Simulation summary

CsRbSr<sub>2</sub>Sb<sub>2</sub> (#99) by DFT-PBEsol -> polycrystalline transverse sound velocity 1.334 km s⁻¹, Debye temperature (elastic) 124.7 K
HfIrIn (P-62m), (10-10) surface, 8.8 Å film by HSEsol -> electronic DOS in a window of about ±0.2 eV centered on the Fermi energy 0.203 states/eV per atom
Sr2IrRh4Sb3 (P-4m2), neutral Sb vacancy (5-fold site), 30-atom cell, from the pure elements by r²SCAN+SOC (remark: doubtful: it includes the strain energy of another functional's geometry) -> formation enthalpy 3.78 eV
Ag<sub>5</sub>Al<sub>6</sub> (100) surface (#12), d<sub>slab</sub> = 9.3 Å by DFT-r2SCAN -> electronic DOS in a window of about ±0.2 eV centered on the Fermi energy 0.259 states/eV per atom
NbWIrO<sub>9</sub> (#143) by HSEsol -> electronic DOS in a window of about ±0.4 eV centered on the Fermi energy 0.232 states/eV per atom
Sc<sub>2</sub>ZnGa (#123), lithium-on-gallium substitution (Li<sub>Ga</sub>), 1 out of 8 by SOGGA (remark: doubtful: it includes the strain energy of another functional's geometry) -> ΔE<sub>sub</sub> 1.50 eV
beta′-MoO3 (P21/c) by DFT-r2SCAN -> calculated largest eigenvalue gap in the neighborhood of the Fermi level 1.940 eV, calculated energy separation between the highest filled and lowest empty states 1.940 eV [measured: MoO3 (orthorhombic alpha-MoO3, Pnma): band gap 3.2 eV]
V<sub>8</sub>Sn (#139) by PET-OMat-S (machine-learned potential) -> volume 14.4 A^3/atom
In3AsSb2 (Cmc21) by DFT-r2SCAN -> electronic DOS in a window of about ±0.4 eV centered on the Fermi energy 0.323 states/eV per atom
tetragonal scheelite bismuth orthovanadate, zirconium-on-vanadium substitution (Zr<sub>V</sub>), 1 out of 4 by DFT-HSE06 -> calculated largest eigenvalue gap in the neighborhood of the Fermi level 2.604 eV, calculated energy separation between the highest filled and lowest empty states 0.000 eV
CaAl<sub>2</sub>Se<sub>4</sub> (#97) by DFT-HSE06 -> conduction-band effective mass 0.22 m₀
LaScNi<sub>2</sub>Ga<sub>2</sub> (10-10) surface (#164), d<sub>slab</sub> = 11.0 Å by DFT-HSE06 -> electronic DOS in a window of about ±0.2 eV centered on the Fermi energy 0.629 states/eV per atom
BaFeSi<sub>3</sub> (#107), neutral silicon-site vacancy (V<sub>Si</sub>) (5-fold site), 25-atom supercell, elemental reference states by TM (remark: doubtful: it includes the strain energy of another functional's geometry) -> formation enthalpy 0.41 eV
KRbCo<sub>4</sub>Se<sub>4</sub> (#65) by DFT-r2SCAN (remark: doubtful: it relaxed to a cell whose proportions differ from the given one's by over 8%) -> heat of formation -0.61 eV atom⁻¹
Sr3Cr2O8 (C2), (100) surface, 8.6 Å film by DFT-r2SCAN -> largest local magnetic moment (spin contribution) 1.489 μ_B
PbPoMnO<sub>6</sub> (#149), neutral native lead interstitial (Pb<sub>i</sub>), 27-atom supercell by sX-LDA -> calculated energy separation between the highest filled and lowest empty states 0.204 eV, net μ<sub>spin</sub> per cell 7 μ_B, largest local magnetic moment (spin contribution) 3.751 μ_B
Rh<sub>4</sub>InSn<sub>6</sub> (001) surface (#121), d<sub>slab</sub> = 14.5 Å by DFT-PBEsol -> E<sub>vac</sub> − E<sub>F</sub> 4.62 eV
Cs<sub>3</sub>Tl<sub>2</sub>GaO<sub>6</sub> (#12) by DFT-PBEsol -> volume 16.7 A^3/atom
LiTl2TiCl6 (P-3m1), (10-10) surface, 5.9 Å film by PET-OMat-S (machine-learned potential) -> E<sub>surf</sub> 0.05 J/m2
AuIn2SnBi (P3m1), (11-20) surface, 9.0 Å film by DFT (LDA) (remark: doubtful) -> electronic DOS in a window of about ±0.2 eV centered on the Fermi energy 0.392 states/eV per atom
Y<sub>3</sub>Pt<sub>2</sub>Ni, slab model of the (110) surface, ~12 Å slab cut parallel to {110} of the cubic parent structure, with Co occupying the outermost Pt sites by SG4 -> electronic DOS in a window of about ±0.2 eV centered on the Fermi energy 0.785 states/eV per atom
silver gallate (#33), phosphorus-on-oxygen substitution (P<sub>O</sub>) (3-fold site), 1 out of 16 by DFT-HSE06 -> unit-cell parameter a 5.541 Å, b-axis lattice constant 7.251 Å, unit cell dimension c 5.643 Å, ⟨d⟩ from the doped site to its 2 NNs 2.303 Å, relative change in mean atomic volume 2.569 %
MoCu<sub>3</sub>Te<sub>4</sub> (#215), neutral tellurium-site vacancy (V<sub>Te</sub>), 32-atom supercell, elemental reference states by PET-MAD-S 1.6 (machine-learned potential) -> formation enthalpy 3.55 eV
Ba<sub>4</sub>Zn<sub>4</sub>N (#139), neutral nitrogen-site vacancy (V<sub>N</sub>), 36-atom supercell by DFT-HSE06 -> electronic DOS in a window of about ±0.4 eV centered on the Fermi energy 0.657 states/eV per atom